Computed values

K3AgCr2O8 in P-3m1 by r²SCAN (remark: doubtful) -> conduction-band effective mass 3.28 m_0
Li<sub>2</sub>ZnGeO<sub>4</sub> (lithium zinc germanate) in #12 by PBEsol+D3(BJ) -> mean atomic volume 8.7 Å³/atom
Ti2CN in P4/mmm by GGA-PBEsol -> a-axis lattice constant 3.003 Å, lattice constant c 4.249 Å, crystallographic density D<sub>x</sub> 5.276 g/cc, mean nearest-neighbor separation 2.124 Å
SnGe in #216 by r²SCAN (remark: doubtful: it includes the strain energy of another functional's geometry) -> ΔE relative to I-4m2 -237.6 meV atom⁻¹
TmEuNiAs<sub>2</sub> in #186 by PBE+U -> E<sub>form</sub> -1.08 eV/atom
CdHgZnS<sub>3</sub> in #156 by Stillinger-Weber (force field) -> Hill shear modulus 33.75 GPa, E<sub>VRH</sub> 88.47 GPa, C<sub>11</sub> 127.9 GPa, C<sub>12</sub> 53.28 GPa, C<sub>13</sub> 51.95 GPa, C<sub>33</sub> 131.0 GPa
FeAsS in P21/c by HSE06 -> computed minimum direct energy gap 1.709 eV; vs experiment: band gap = 0.78 eV
WMoSeTe<sub>3</sub> in #156, +0.75% [11-20]/[1-100] shear strain by HSE06@PBE -> computed bandgap energy 1.06 eV
In<sub>5</sub>Sb<sub>2</sub>As<sub>3</sub> in #5 by r²SCAN -> avg. NN distance at the Sb site (4 neighbors) 2.820 Å
CdS (cadmium sulphide) in #156 by GGA-PBE -> conduction-band effective mass 0.12 m_0; vs experiment: CdS (phase not stated): electron mass = 0.21 m_e (weighted average over directions)
Hf<sub>2</sub>RuN<sub>3</sub> in #164 by SevenNet-l3i5 (machine-learned potential) -> mean atomic volume 11.3 Å³/atom
InS (indium monosulfide), free-standing 2D crystal by GGA-PBE -> ionization potential 5.75 eV
MnBi (manganese bismuth) in #194 by PET-OMat-S (machine-learned potential) -> mean atomic volume 23.2 Å³/atom; vs experiment: volume = 24.50 Å³/atom (diffraction)
Ru<sub>2</sub>NiSi<sub>6</sub> in #71, fixed Co<sub>2</sub>NiSi<sub>6</sub> cell by r²SCAN -> average DOS within approximately ±0.2 eV of the Fermi level 0.270 states/eV per atom
ZnGe<sub>2</sub>Sn<sub>3</sub>O<sub>6</sub> in #99 by r²SCAN (remark: doubtful: it includes the strain energy of another functional's geometry) -> E<sub>form</sub> -1.26 eV/atom
In<sub>2</sub>Al<sub>3</sub>N<sub>5</sub> in #166, (0001) plane strained biaxially by +2.4% by LDA -> conduction-band effective mass 0.31 m_0